Within GGA-PBEsol, an In-for-Mg substitution (InMg) in alpha-Mg2C3 (1/16 substitution) is found to have a calculated widest gap near the Fermi level of 1.234 eV and a calculated gap between filled and empty levels of 0.000 eV.
A neutral Cl vacancy (site 3 of 3) in TlZnCl3 (Cc) (30-atom cell) was studied in DD-PBE0 (remark: doubtful), where its calculated widest gap near the Fermi level equals 3.130 eV.
O substituting for F (site 2 of 3) in SbAuF6 (P-1) (1 in 24) was studied in HSE06 hybrid DFT, where its calculated widest gap near the Fermi level equals 2.092 eV, its calculated gap between filled and empty levels equals 0.410 eV, its net spin moment of the cell equals 1 μB and its largest spin moment on one atom equals 0.483 μB.
thortveitite-type Sc2Ge2O7 (C2/m, monoclinic) was studied in PBE0, where its calculated widest gap near the Fermi level equals 7.080 eV and its calculated gap between filled and empty levels equals 7.080 eV.
Within r2SCAN meta-GGA, an Ag-for-Zn substitution (AgZn) in HgZnSe2 (P-4m2, tetragonal) (1/8 substitution) is found to have a calculated widest gap near the Fermi level of 0.318 eV and a calculated gap between filled and empty levels of 0.000 eV.
S substituting for As (site 1 of 2) in B4PAs2Sb (Cm) (1 in 12) was studied in r2SCAN meta-GGA, where its calculated widest gap near the Fermi level equals 0.863 eV and its calculated gap between filled and empty levels equals 0.000 eV.
Within PBEsol+D3(BJ), AlB2N3 (P63mc, hexagonal) is found to have a calculated widest gap near the Fermi level of 3.801 eV and a calculated gap between filled and empty levels of 3.801 eV.
In the lab, undoped Ag3PS4 (Pmn21) shows an optical gap of 2.43 eV (at room temperature, by diffuse reflectance). A Se-for-Ag substitution (SeAg) (site 1 of 2) in Ag3PS4 (Pmn21, orthorhombic) (1/12 substitution) was studied in GGA-PBEsol, where its calculated widest gap near the Fermi level equals 1.025 eV and its calculated gap between filled and empty levels equals 0.086 eV.
Zn2SnSiAs4 (I-4, tetragonal) was studied in BLYP+D3(BJ), where its calculated widest gap near the Fermi level equals 0.522 eV and its calculated gap between filled and empty levels equals 0.522 eV.
Measurements on undoped SnS2 (4-layer polytype, P63mc) find a band gap of 2.22 eV (optical absorption). Within vdW-DF-C09, a Se-for-Sn substitution (SeSn) in 4H-SnS2 (x_Se = 25%) is found to have a calculated widest gap near the Fermi level of 0.565 eV and a calculated gap between filled and empty levels of 0.565 eV.
As measured, HfS2 (P-3m1) has a band gap of 1.96 eV (1T octahedral layered). Within r²SCAN+D3(BJ)+SOC, CdI2-type HfS2 is found to have a calculated widest gap near the Fermi level of 1.350 eV and a calculated gap between filled and empty levels of 1.350 eV.
Ga4Al4PAs7 (R3, rhombohedral) was studied in HSE06 hybrid DFT, where its calculated widest gap near the Fermi level equals 0.581 eV and its calculated gap between filled and empty levels equals 0.581 eV.